GGA-PBEsol gives C11b TaNi2 a resistivity times mean free path, ρλ (in the basal plane) of 12.13 10⁻¹⁶ Ω m² and a resistivity times mean free path, ρλ (along c) of 15.12 10⁻¹⁶ Ω m².
LDA gives lanthanum scandate [P-6m2] a volume of 17.9 Å³ per atom. When LaScO3 (Pnma) is measured, the volume is 13.31 Å³/atom (diffraction).
GGA-PBEsol gives BeZnS2 [P3m1] (-3% biaxial strain in the (0001) plane) an elastic constant C33 of 215.7 GPa, an elastic constant C44 of 37.55 GPa, an energy relative to the unstrained cell of 18.36 meV/atom, a mean in-plane stress, positive in tension of -5.855 GPa, a Poisson's ratio (Hill average) of 0.299 and a longitudinal speed of sound in a polycrystal of 6.721 km/s.
GGA-PBE gives VWSi4 [Cmmm] (constrained to the TaWSi4 lattice) a theoretical band gap of 0.00 eV.
LDA predicts that KNaTe [P4/nmm] has a bulk modulus of 21 GPa.
GFN1-xTB (tight binding) predicts that 3C-SiC [F-43m] (+1% uniaxial strain along [001]) has a mean electron effective mass of 0.43 electron masses. When unstrained SiC (zincblende, F-43m) is measured, the electron mass is 0.31 m_e.
MACE-MPA-0+D3(BJ) (machine-learned potential) predicts that wurtzite BP [P63mc] (+2.4% biaxial strain in the (11-20) plane) has an energy relative to the unstrained cell of 13.96 meV/atom and a mean in-plane stress, positive in tension of 7.895 GPa.
rSCAN predicts that Li2CN2 [I4/mmm] (at 9 GPa) has a hole mass (harmonic mean over directions) of 1.019 m_e.